Calculated properties

compound, space group, system, functional, remark, result, lab value
Mn₂Zr₂CGe₂(100) surface, I4/mmm, 3.8 Å film, HSE06, -, computed band gap 0.00 eV, -
CaCuAs, I41md, "(110) surface, 4.3 Å film", r2SCAN, -, computed band gap 0.24 eV, -
Pb₄SSe₂Te(112̄0) surface, R3m, 10.8 Å film, PBEsol, -, computed smallest direct gap 0.702 eV, -
FeIr3Zn2, Cmmm, "(010) surface, 6.3 Å film", HSE06, -, computed band gap 0.00 eV, -
La₃Cu₂BiO₈, P4mm, "lithium on the copper site (LiCu) (site 1 of 2), 1 in 4", r²SCAN+rVV10, "doubtful: the average over energy may be far from the value at the Fermi level itself, and can even change the other way", density of states within about 0.4 eV of the Fermi level 0.203 states/eV per atom, -
TaNb₂N₃, P2₁/m, "carbon on the nitrogen site (CN) (next to 2 Nb and 4 Ta), 1 in 12", PBEsol, -, density of states within about 0.4 eV of the Fermi level 0.252 states/eV per atom, -
MgMoFe₄, F4̄3m, "neutral molybdenum on the iron site (MoFe), 24-atom cell", PBEsol, doubtful, density of states within about 0.4 eV of the Fermi level 1.020 states/eV per atom; spin polarisation near the Fermi level -6.49 %; net spin moment of the cell 19.89 μB; largest spin moment on one atom 1.583 μB, -
barium metastannate, Imma, "strontium on the barium site (SrBa), 1 in 6", HSE06, -, computed widest gap near the Fermi level 2.740 eV; computed gap between filled and empty levels 2.740 eV, "undoped BaSnO3 (perovskite, Pm-3m): band gap = 3.1 eV"
Zr3TiCo4Ni4Zn4, I-42m, -, SevenNet-0 (machine-learned potential), doubtful: it relaxed to a cell whose proportions differ from the given one's by over 8%, formation energy -0.37 eV/atom, -
potassium tetrafluoroargentate, I4/mcm, "neutral potassium-site vacancy (VK), 24-atom cell", DD-r²SCANH, doubtful, computed widest gap near the Fermi level 2.515 eV, -
Sr₂Na₄SeS₃, Cm, -, SevenNet-0 (machine-learned potential), -, volume 25.9 Å³/atom, -
Ga₅SiP₂As₃Sb, P1, close pair, r2SCAN, -, shortest distance between the two Si atoms 3.816 Å, -
Ca2RhPd3Ge4, P-4m2, -, r2SCAN, -, density of states within about 0.4 eV of the Fermi level 0.428 states/eV per atom, -
K₂Sr₂STe₂, Immm, -, r2SCAN, -, formation energy -1.64 eV/atom, -
RbAgPtF₆, P312, "neutral interstitial oxygen (Oᵢ), 27-atom cell, from the pure elements", MACE-MPA-0+D3(BJ) (machine-learned potential), -, formation energy 1.42 eV, -
Pd₅Sn(100) surface, C2/m, 12.4 Å film, HSE06, -, density of states within about 0.2 eV of the Fermi level 0.364 states/eV per atom, -
cupric sulfate, P2₁/m, "2D slab, 3 layers", HLE17, not the ground state, electron affinity 9.00 eV, -
Mg9Si5, P63/m, "Ga substituting for Si (site 2 of 3), 1 in 10", r²SCAN+SOC, -, density of states within about 0.4 eV of the Fermi level 0.197 states/eV per atom, -
W2Si, Fddd, "(010) surface, 4.2 Å film", r2SCAN, -, surface energy 2.57 J/m2, -
Ti₆PtGe₂, P6̄2m, -, PBEsol, -, elastic constant C33 176.1 GPa; elastic constant C44 90.78 GPa; Poisson's ratio (Hill average) 0.297; longitudinal speed of sound in a polycrystal 5.774 km/s; transverse speed of sound in a polycrystal 3.103 km/s; elastic Debye temperature 409.1 K, -
LuB₂C, Pbam, "germanium on the carbon site (GeC), 1 in 8", r2SCAN, -, lattice constant a 6.804 Å; lattice constant b 6.887 Å; lattice constant c 3.628 Å; mean distance from the doped site to its 3 nearest neighbours 1.932 Å; change in volume per atom 5.399 %, -
SnI2O6F2, P21, "sheet, 2 layers", r²SCAN+D3(BJ), -, computed smallest direct gap 3.892 eV, bulk SnI2O6F2 (P21): band gap = 4.08 eV
BeGePAs, I2₁2₁2₁, -, EV93, -, computed widest gap near the Fermi level 1.065 eV; computed gap between filled and empty levels 1.065 eV, -
Ga₆Al₄As₃NP₆, C2, -, r2SCAN, -, mean distance from N to its 4 nearest neighbours 2.022 Å; mean distance from As to its 4 nearest neighbours 2.433 Å, -